First-principles data

Compound	Symmetry	experiment	Method	Remark	Mean atomic volume [A^3/atom]
Nb12Al2GaSn	Fm-3	-	r²SCAN	-	17.6
Re2N	P63/mmc	-	GGA-PBEsol	-	11.3
Fe3PtNi2	C2/m	-	EAM (force field)	-	11.5
CuInTe2	I-42d	volume 29.33 Å³/atom (diffraction)	CHGNet 0.3.0 (machine-learned potential)	-	31.2
LuZrPt4	C2/m	-	SevenNet-l3i5 (machine-learned potential)	-	18.2
Ga3Sb2As	Cm	-	PET-MAD-S 1.6 (machine-learned potential)	-	26.8
Cd2ZnSSe2	Cm	-	GGA-PBE	-	26.3
pyrite iridium ditelluride	-	IrTe2 (C2): volume 23.77 Å³/atom (100 K, diffraction)	PET-MAD-S 1.6 (machine-learned potential)	-	23.2
Al2Cu	P-3m1	Al2Cu (I4/mcm): volume 14.96 Å³/atom (diffraction)	GGA-PBE	-	14.8
alpha-quartz SiO2	P3121	volume 12.55 Å³/atom (diffraction)	Vashishta (force field)	-	12.6
GaSc2InN4	P1	-	PET-MAD-S 1.6+D3(BJ) (machine-learned potential)	doubtful: it relaxed to a cell whose proportions differ from the given one's by over 8%	13.3
rock-salt indium nitride	-	InN (P63mc): volume 15.39 Å³/atom (diffraction)	GGA-PBEsol	doubtful	12.6
Ga2AlSbAs2	I-4m2	-	r²SCAN	-	24.7
In2Ga6As5N3	Pm	-	GGA-PBEsol	-	18.8
TiPtSi	Pnma	-	MACE-MPA-0+D3(BJ) (machine-learned potential)	-	14.5
ordered Ge0.5Sn0.5O2	C2	-	SevenNet-0 (machine-learned potential)	-	19.4